Computed values

[r2SCAN] ThP2 [Pnma]: volume = 22.1 Å³/atom
[SevenNet-l3i5+D3(BJ) (machine-learned potential)] ordered In0.5Al0.5As0.5Sb0.5 [R3m]: volume = 28.9 Å³/atom
[PBEsol] ordered RuTa0.5Nb0.5O4 [Immm]: volume = 11.1 Å³/atom
[PBE+D3(BJ)] BiSb3Se3Te3 [Pm]: volume = 29.3 Å³/atom
[r2SCAN+rVV10] orthorhombic silver indium sulfide: volume = 24.3 Å³/atom [experiment: volume 24.22 Å³/atom (diffraction)]
[SevenNet-l3i5+D3(BJ) (machine-learned potential)] BiSb3Se4Te2 [Pm]: volume = 28.2 Å³/atom
[rev-vdW-DF2] I-copper tungsten sulfide: volume = 21.1 Å³/atom
[PBEsol] RbAuI3 [C2/m]: volume = 39.1 Å³/atom [experiment: volume 40.85 Å³/atom (295 K, diffraction)]